Task: estimate the r²SCAN result for 1T-TiSe2 (P-3m1) (+3% biaxial strain in the (0001) plane, other dimensions held).
Answer: N(E) within ~0.2 eV of EF 0.194 states/eV per atom and mean Fermi velocity ⟨vF⟩ 3.189 10⁵ m/s

Q: What does GGA-PBE give for ScGaAlN3 (I4mm) (+1.5% uniaxial strain along [110])?
A: The avg. transverse strain εT is -0.405 %.

As measured, MoO3 (orthorhombic layered, Pnma) has a band gap of 3.0 eV.
Task: estimate the HSE06@PBE result for MoO3-II (P21/m).
Answer: calculated band gap 3.34 eV

Experiment gives GaTe0.5Se0.5 (alloy, monoclinic, C2/m) a band gap of 1.8 eV (nanostructure, photoluminescence).
Q: What does revPBE+D3 give for rhombohedral Ga2 Se1 Te1 (R3m)?
A: The calculated minimum direct energy gap is 0.350 eV.

Task: estimate the GGA-PBEsol result for Li2MgIn (Fm-3m).
Answer: N(E) within ~0.2 eV of EF 0.303 states/eV per atom and mean Fermi velocity ⟨vF⟩ 10.09 10⁵ m/s

Q: What does GGA-PBEsol give for hexagonal Ba2 H3 N1 O6 (P6̄2m) (at the lattice parameters of Sr₂H₃NO₆)?
A: The harmonic average of the effective mass of holes over crystal directions is 1.023 mₑ.

Q: What does GW (G0W0@LDA) give for tetragonal KNbO₃?
A: The calculated band gap is 2.89 eV.

Q: What does PBE+D3(BJ) give for hexagonal In1 Se2 Te2 V1 (P6̄m2)?
A: The E_f is -0.20 eV atom⁻¹.

Task: estimate the AM05 result for orthorhombic Br2 Ca1 I1 Rb1 (Pmma) (at the lattice parameters of CsCaBr₂I) (remark: without LO-TO splitting).
Answer: highest optical phonon frequency at Γ 204 1/cm

Q: What does RPBE give for cubic Tm1 Zn1 (Pm3̄m)?
A: The calculated band gap is 0.00 eV.

Q: What does DFT-LDA give for TaTiSi4 (Amm2) (on the lattice of ZrTiSi4)?
A: The calculated band gap is 0.00 eV.

Task: estimate the r²SCAN result for tetragonal C1 Ge1 Sn2 (P4̄m2) (-1% biaxial strain parallel to (001)).
Answer: energy relative to the unstrained structure 2.112 meV atom⁻¹ and direction-averaged in-plane stress σip (positive for tension) -1.389 GPa

Q: What does PET-OMat-S (machine-learned potential) give for rhombohedral Ni4 Pt1 (R3̄m) (-1% biaxial strain parallel to (0001))?
A: The energy relative to the unstrained structure is 3.374 meV atom⁻¹ and the direction-averaged in-plane stress σip (positive for tension) is -4.602 GPa.

Task: estimate the r²SCAN result for monoclinic Ca1 Hf1 O6 Pb1 Ti1 (Pm).
Answer: cell angle beta (conventional cell) 90.04 deg

Task: estimate the PET-OMat-S (machine-learned potential) result for orthorhombic Hf1 O8 Zr3 (Pmm2) (+2% biaxial strain parallel to (100)).
Answer: atomic volume 11.8 Å³/atom

Task: estimate the WC result for Sc2AlN3 (Imm2).
Answer: harmonic average of the effective mass of holes over crystal directions 1.913 mₑ